Computed values

According to PET-OMAD-S (machine-learned potential), Ca2AgAuAs2 (space group Amm2) has a heat of formation of -0.81 eV/atom. At the MACE-MPA-0 (machine-learned potential) level, Y3Ni4Sn4 (space group Immm) shows a heat of formation of -0.59 eV/atom. At the rVV10 level, V2MoSe6 (space group P-1) shows a heat of formation of -0.56 eV/atom. According to DFT-HSE06, NaPbRhH6 (space group F-43m) (remark: doubtful: it includes the strain energy of another functional's geometry) has a heat of formation of -0.18 eV/atom. According to DFT-PBEsol, Ba4Co2AuZn (space group P-6m2) has a heat of formation of -0.01 eV/atom. According to DFT (LDA), In2Al4As5Sb (space group P3m1) (remark: doubtful: it includes the strain energy of another functional's geometry) has a heat of formation of -0.29 eV/atom. At the DFT-PBEsol level, Au3Ag6Sn2Bi (space group P3m1) shows a heat of formation of 0.01 eV/atom. According to PET-OMat-S (machine-learned potential), CoNi12Ag3 (space group P4/mmm) has a heat of formation of 0.17 eV/atom. At the WC level, HfTa5C3Ge3 (space group P3m1) (remark: doubtful: it includes the strain energy of another functional's geometry) shows a heat of formation of 0.15 eV/atom. At the rev-vdW-DF2 level, MoClI3 (space group P63mc) shows a heat of formation of -0.49 eV/atom. According to DFT-PBEsol, RhGe (space group P63mc) has a heat of formation of 0.07 eV/atom. As measured, RhGe (Pnma) has a formation enthalpy of -113.8 kJ/mol (direct synthesis calorimetry). According to PET-OMat-S (machine-learned potential), ZrRuZn5 (space group P4/mmm) has a heat of formation of -0.13 eV/atom. According to DFT-PBEsol, Ti3Sn5 (space group Pmmm) has a heat of formation of -0.19 eV/atom. According to DFT-r2SCAN, Mn2Co2PdPt5Ni6 (space group Fmm2) has a heat of formation of -0.25 eV/atom. According to LAK, MoCo3Si4 (space group R3) (remark: doubtful: it includes the strain energy of another functional's geometry) has a heat of formation of -0.12 eV/atom. According to DFT-PBEsol, Cd6S5Se (space group R3m) has a heat of formation of -0.61 eV/atom. At the RPA@r2SCAN level, PbHfN2O8 (space group P-3) shows a heat of formation of -0.93 eV/atom. According to DFT-PBEsol, Sn2Zn5S7 (space group R3m) has a heat of formation of -0.63 eV/atom. According to DFT-HSE06, ZrTe (space group P63mc) has a heat of formation of -0.48 eV/atom. According to DFT-r2SCAN, Hf2Ag5 (space group I4/mmm) has a heat of formation of -0.03 eV/atom. According to DFT-r2SCAN, Pb2CdTe3 (space group I4/mmm) has a heat of formation of -0.45 eV/atom. At the MS1 level, Sc5AuAg4 (space group P4/mmm) shows a heat of formation of -0.52 eV/atom. According to DFT (LDA), Sc2O3 (space group R-3) has a heat of formation of -3.86 eV/atom. Experiment gives Sc2O3 (Ia-3) a formation enthalpy of -1906.7 kJ/mol (298 K). According to optB86b-vdW, Co5SnAs2 (space group Immm) (remark: doubtful: it includes the strain energy of another functional's geometry) has a heat of formation of -0.10 eV/atom.